DFT results

compound  symmetry  theory  enthalpy of formation [eV atom⁻¹]  experiment
YNiC2  Amm2, orthorhombic  HSE06+D3  -0.45  -
Tl2Cu2SnS4  Ibam  DFT-PBE  -0.32  -
brownmillerite Sr2Co2O5  Ima2, orthorhombic  DFT-PBEsol  -1.86  -
CsSbSe2  P21/c  DFT-HSE06  -0.78  -
yttrium aluminum garnet (Y3Al5O12)  -  DFT-PBEsol  -3.36  formation enthalpy -7177 kJ/mol (298 K, calorimetry)
chalcopyrite ZnGeP2  I-42d, tetragonal  MS2  -0.21  formation enthalpy -0.251 eV/atom
scheelite-type SrMoO4  I41/a  DFT-PBE  -2.58  formation enthalpy -369.8 kcal/mol (298 K)
TaCl5  C2/m, monoclinic  DFT-PBEsol  -1.41  formation enthalpy -859 kJ/mol (monoclinic, 298 K)
fluorapatite (Ca5(PO4)3F)  -  rev-vdW-DF2  -3.15  formation enthalpy -13548 kJ/mol for Ca10(PO4)6F2 (apatite, 298.15 K)
rock-salt KBr  -  r2SCAN+rVV10  -1.98  formation enthalpy -393.8 kJ/mol (B1, 298.15 K)
ordered In0.5Al0.5P  I-42d, tetragonal  vdW-DF2  -0.56  -
rhodochrosite (MnCO3)  R-3c, rhombohedral  DFT-PBEsol  -1.43  formation enthalpy -882.8 kJ/mol, or -1.83 eV/atom (powder, 298 K, precipitated solid)